Simulation summary

## L10 IrNb, -0.5% uniaxial strain along [100]
HSE06 results
calculated E_g: 0.00 eV
observed: unstrained IrNb (phase not stated): band gap = 0 eV (a metal, no gap)

## NiCdGa (Amm2)
HSE12s results
calculated E_g: 0.00 eV

## GeClBr (#12), at 2 GPa
r2SCAN-L results
calculated E_g: 2.46 eV

## SiS2 (#9)
GLLB-SC results
calculated E_g: 4.69 eV

## Sc2Cu3Zn (P-3m1)
r2SCAN+SOC results
calculated E_g: 0.00 eV

## Zn5Se3STe (#8)
r2SCAN0 results
calculated E_g: 2.95 eV

## BiYNa2TeSe3 (#6)
mTASK results
calculated E_g: 2.88 eV

## rhombohedral InSe
GW (G0W0 from HSE06) results
calculated E_g: 1.60 eV
observed: band gap = 1.26 eV (300 K, Photoluminescence)

## YbCs2Cl4 (#139)
AM05 results
remark: 4f levels left out
calculated E_g: 5.16 eV

## Sn2TaNb5 (#115)
HSE06 results
calculated E_g: 0.00 eV

## Al2GaInN4 (#82), +3% biaxial strain in the (001) plane
PBEsol results
calculated E_g: 1.80 eV

## Al4CuAg3 (#123), on the lattice of Ru3CuAl4
HSE06 results
calculated E_g: 0.00 eV

## Zr3S2Se2Te2 (P3m1)
HSE06+D3(BJ) results
calculated E_g: 0.00 eV

## Y2NBi (#129), -2% biaxial strain in the (110) plane
HSE06 results
calculated E_g: 0.00 eV

## V3Si (Pm-3m)
PBEsol results
calculated E_g: 0.00 eV
observed: V3Si (phase not stated): band gap = 0 eV (a metal, no gap)

## LaPd2Ga (P63/mmc)
HSEsol results
calculated E_g: 0.00 eV

## Hf3CN (R3m)
HISS results
calculated E_g: 0.00 eV

## PbZn2SrTeSe3 (#6)
evGW0@r2SCAN results
calculated E_g: 2.29 eV

## CdNaRbS2 (#119)
HSE06 results
calculated E_g: 2.57 eV

## WMn2 (#12)
r2SCAN results
remark: doubtful
calculated E_g: 0.00 eV

## In2Al4AsP3Sb2 (C2)
optB88-vdW results
calculated E_g: 0.53 eV

## ZnSr4O5 (#139)
HSE06 results
calculated E_g: 3.61 eV

## Pb2SrS3 (#164)
LDA results
calculated E_g: 1.05 eV

## CaSrO2 (#166)
r2SCANh results
calculated E_g: 4.71 eV